Calculated properties

| formula | symmetry | case | method | remark | result | observed |
|---|---|---|---|---|---|---|
| GeBi6Te10 | R-3m | -2.4% biaxial strain in the (0001) plane | HSE06+D3(BJ) | - | theoretical smallest direct gap 1.149 eV | - |
| HgBr | I4/mmm | on the lattice of HgCl | GW (G0W0 from HSE06) | - | theoretical smallest direct gap 4.184 eV | - |
| GeSb2Se4 | - | sheet | DFT (LDA) | doubtful: the gap is so narrow that the bands may be crossed or inverted | theoretical smallest direct gap 0.392 eV | - |
| monoclinic O8 Pb5 S1 | P21/c | (001) biaxial strain, ε_∥ = +2%, ε_⊥ = 0 | DFT-PBEsol | - | theoretical smallest direct gap 2.403 eV | - |
| MgZnHg2Te4 | I-42m | +2% biaxial strain in the (001) plane | TPSSh | - | theoretical smallest direct gap 1.032 eV | - |
| rhombohedral Al1 F6 K3 | R-3 | - | DFT-PBEsol | - | theoretical smallest direct gap 6.722 eV | - |
| monoclinic Ba2 Ga1 In1 O5 | Cm | +1% (001) biaxial strain | DFT-r2SCAN | - | theoretical smallest direct gap 2.662 eV | - |
| LiZn2GaS4 | I-42m | -1.6% biaxial strain in the (100) plane | DFT-HSE06 | - | theoretical smallest direct gap 3.750 eV; E(ε) − E(0) 2.779 meV atom⁻¹; direction-averaged in-plane stress σ_ip (positive for tension) -1.369 GPa | - |
| monoclinic Au2 K3 Na1 Sb2 | Pm | - | DSH | - | theoretical smallest direct gap 1.683 eV | - |
| monoclinic Al3 B1 Ga1 P5 | Cm | under uniaxial strain of -2% in the [001] direction | r²SCAN+rVV10 | - | theoretical smallest direct gap 1.252 eV | - |
| CuGaTeS | Cc | -2% biaxial strain in the (001) plane | DFT-r2SCAN | - | theoretical smallest direct gap 1.014 eV | - |
| CsNa2P | Pmmn | - | r²SCAN+D3(BJ) | - | theoretical smallest direct gap 0.824 eV | - |
| orthorhombic Cu2 Mg1 S4 Si1 | Pmn21 | +0.75% (100) biaxial strain | DFT-HSE06 | - | theoretical smallest direct gap 3.066 eV; E(ε) − E(0) 0.726 meV atom⁻¹; direction-averaged in-plane stress σ_ip (positive for tension) 0.903 GPa | unstrained Cu2 Mg1 S4 Si1 (Pmn21): band gap = 3.2 eV (powder, UV/Vis/NIR diffuse reflectance) |
| monoclinic Ag1 O3 V1 | C2/m | - | PBE0 | - | theoretical smallest direct gap 3.710 eV; median of the energy distribution of optical transitions 7.616 eV | - |
| CsRb3Mg2Sn2 | Pm | - | HSE12s | - | theoretical smallest direct gap 0.685 eV | - |
| monoclinic Ba2 Ge1 S2 Se2 | P21/m | with the lattice vectors of Ba2SiSe2S2 | GW (G0W0 from HSE06) | - | theoretical smallest direct gap 3.504 eV | - |
| monoclinic C2H8FN4O4P | Cc | - | HSE06+D3 | - | theoretical smallest direct gap 6.695 eV | - |
| Ga2SSe2 | Cc | - | DFT-PBEsol | - | theoretical smallest direct gap 1.492 eV | - |
| Ba2CdSeO6 | Fm-3m | on the lattice of Ba2MgSeO6 | DFT-PBEsol | - | theoretical smallest direct gap 0.397 eV | - |
| rhombohedral Ba1 Ca1 O12 Sn2 Sr2 Ti2 | R3m | - | DFT-HSE06 | - | theoretical smallest direct gap 4.116 eV | - |
| Cd1 Te1 | - | applied [001]–[110] shear of +1.5% | GLLB-SC | - | theoretical smallest direct gap 1.274 eV | unstrained Cd1 Te1 (β, F-43m): band gap = 1.44 eV (300 K) |
| BaPb2Te3 | P-3m1 | +1% biaxial strain in the (0001) plane, other dimensions held | DFT-HSE06 | - | theoretical smallest direct gap 1.794 eV; median of the energy distribution of optical transitions 3.532 eV | - |
| monoclinic La2 O7 Si2 | C2/m | with the lattice vectors of Gd2Si2O7 | MS1 | - | theoretical smallest direct gap 5.587 eV | - |
| triclinic Al1 In2 Se3 | P1 | under uniaxial strain of +1.2% in the [010] direction | sX-LDA | - | theoretical smallest direct gap 1.352 eV | - |
| tetragonal Cu1 La1 O1 Te1 | P4/nmm | - | PBEsol+U | - | theoretical smallest direct gap 1.495 eV | band gap = 2.3 eV (ZrCuSiAs type, direct) |
| cubic Ge6 O8 Si1 | F-43m | - | DFT-HSE06 | - | theoretical smallest direct gap 3.686 eV | - |
| KHSe | P21/m | on the lattice of RbHSe | PBE0 | - | theoretical smallest direct gap 4.153 eV; G_VRH 3.49 GPa; VRH-averaged elastic modulus E 8.82 GPa; Voigt-Reuss-Hill Poisson ratio ν_VRH 0.263; polycrystalline longitudinal sound velocity 2.228 km/s; v_t (polycrystal) 1.263 km/s | - |
| triclinic Ag4 S6 Se1 Te1 | P1 | - | HSE12 | - | theoretical smallest direct gap 2.590 eV; median of the energy distribution of optical transitions 5.871 eV | - |
| monoclinic Cu2 In2 S1 Te3 | C2 | - | HSEsol | - | theoretical smallest direct gap 0.917 eV | - |
| monoclinic C3H5AuFN | P21/m | - | HSE06+D3(BJ) | - | theoretical smallest direct gap 4.898 eV; direction-averaged hole mass m_h (harmonic mean) 1.955 m0 | - |
| Cs2Sn2O5 | C2/m | - | mBJ | - | theoretical smallest direct gap 2.954 eV | - |
| trigonal Cu2 Mg3 P4 Zn2 | P-3m1 | - | MN12-L | doubtful: the gap is so narrow that the bands may be crossed or inverted | theoretical smallest direct gap 1.015 eV | - |